Calculated properties

compound  symmetry  experimental value  theory  average volume per atom [Å3/atom]
zinc blende Sn0.5Ge0.5  -  -  GGA-PBE  30
monoclinic ordered Ta0.2Nb0.8Ru  C2/m, No. 12  -  r²SCAN  16
Sc5AlN6  C2/m  -  GGA-PBE  11
Y2O2Te  I4/mmm  -  SevenNet-0 (machine-learned potential)  20
orthorhombic MoTa  Cmmm, No. 65  -  GGA-PBE  17
monoclinic ordered Cd0.5Zn0.5Se0.75Te0.25  Cm, No. 8  -  Stillinger-Weber (force field)  27
PtCoO2  R-3m  -  MACE-MPA-0 (machine-learned potential)  11
trigonal Tl2CO  P3m1, No. 156  -  GGA-PBE  19
Sn2Pb3Ge5  C2  -  MACE-MPA-0 (machine-learned potential)  31
Pb3HgSeTe3  Amm2  -  GFN1-xTB (tight binding)  28
skippenite (Bi2Se2Te)  R-3m, No. 166  volume = 29.43 Å³/atom (diffraction)  PET-OMat-S+D3(BJ) (machine-learned potential)  30
Sc2PdCdZn2  Amm2  -  PET-OMAD-S (machine-learned potential)  17
BaCoO2  P3121  volume = 16.62 Å³/atom (diffraction)  PET-OMat-S (machine-learned potential)  17
clinoenstatite-type MgGeO3  -  volume = 10.88 Å³/atom (293 K, diffraction)  GGA-PBE  11
orthorhombic GaSc4InN6  Cmmm, No. 65  -  PET-MAD-S 1.6 (machine-learned potential)  11
orthorhombic SiTeS  I212121, No. 24  -  SevenNet-l3i5 (machine-learned potential)  29
orthorhombic Pd3Ni2MnGe3  Amm2, No. 38  -  GGA-PBEsol  14
Cu2O  Pn-3m  volume = 12.96 Å³/atom (diffraction)  GGA-PBEsol  13
hcp La  P63/mmc, No. 194  La (Fm-3m): volume = 37.03 Å³/atom (diffraction)  r²SCAN  38
trigonal Zn3SeTe2  P3m1, No. 156  -  PBEsol+D3  26
cubic Al4RhRu3  Im-3m, No. 229  -  r²SCAN  13
zinc blende AgI  -  volume = 34.31 Å³/atom (diffraction)  PET-MAD-S 1.6+D3(BJ) (machine-learned potential)  35
Zn4TeS2Se  Pm  -  PET-OMAD-S (machine-learned potential)  22
cubic AlSb  F-43m, No. 216  volume = 28.86 Å³/atom (diffraction)  DFT-LDA  29
Hg2MgZn3Se6  P1  -  GGA-PBEsol  25
Nb8As7P  P1  -  GGA-PBE  17
GaSe  P-6m2  volume = 24.14 Å³/atom (diffraction)  DFT-LDA  23
orthorhombic TiSnO4  Cmmm, No. 65  -  GGA-PBE  12
rhombohedral MgSiN2  R3m, No. 160  -  PET-OMat-S+D3(BJ) (machine-learned potential)  11
orthorhombic TiWO4  Pmma, No. 51  -  GGA-PBEsol  11
rhombohedral ordered GaAl0.5In0.5O3  R3, No. 146  -  GGA-PBEsol  10
orthorhombic Ag3LiO2  Ibam, No. 72  volume = 14.10 Å³/atom (diffraction)  GGA-PBE  14